First-principles data

Compound  Space group  Functional  Volume per atom [Å³ per atom]  experimental value
Th-Pt-Sn compound ThPtSn  Pnma  r2SCAN  23.4  -
(HF)(NF3)  P21  r2SCAN+rVV10  11.8  -
lithium barium tin selenide (Li2BaSnSe4)  I-42m  r2SCAN  27.3  -
Cu6GeWS8  F-43m  r2SCAN  18.9  Cu6GeWS8 (P63mc): volume = 18.98 Å³/atom (diffraction)
TiLi2TeO6  Pnn2  r2SCAN+rVV10  10.3  -
Na7CdBC57  P1  r2SCAN  11.0  -
Li2Ca  Fd-3m  r2SCAN  28.5  volume = 28.94 Å³/atom (diffraction)
nickel lead nitride (Ni3PbN)  Pm-3m  r2SCAN  12.1  -
HoIn3Te4  R-3m  r2SCAN  32.3  -
sodium zinc phosphide (NaZnP)  Pnma  HSE06  17.8  -
BeSiP2  P-4m2  r2SCAN  16.6  -
sodium protactinium nitride (NaPaN2)  R-3m  r2SCAN+rVV10  15.3  -